Computed values

MgCdHgTe3 in Imm2 was studied in PBEsol, where its mh* (harmonic average over directions) equals 0.164 m_e, its Hill-averaged shear modulus GH equals 13.15 GPa, its E_VRH equals 35.52 GPa, its Hill-averaged Poisson ratio equals 0.351 and its vL (polycrystal) equals 3.127 km s⁻¹.
Mo incorporated on the Cu sublattice in L10 NiCu in P4/mmm (1 in 16) was studied in PET-OMat-S (machine-learned potential), where its ΔE_sub equals -0.37 eV.
Sn3Ge3P5N3 in P-6 was studied in HSE06, where its calculated electronic band gap equals 0.00 eV.
Within PBE, the TiTaSi2 (010) surface in Immm (9.1 Å film) is found to have an E_surf of 1.37 J/m^2.
the tetragonal AgGaS2 (110) surface (4.1 Å film) was studied in PBE, where its ionization potential (IP) equals 6.33 eV.
cuprite Cu2O was studied in PBE+U, where its average volume per atom equals 13.6 A^3/atom. Measurements on Cu2O (Pn-3m) find a volume of 12.97 Å³/atom (diffraction).
Within PET-OMat-S (machine-learned potential), a neutral Al-site vacancy (site 4 of 4) in RhCu3Al8 in C2 (36-atom cell, from the pure elements) is found to have an E_f of 1.39 eV.
the fcc Ru (111) surface (10.9 Å film) was studied in revPBE, where its vacuum work function equals 4.80 eV. When Ru (P63/mmc) is measured, the work function is 4.8 eV (approximate).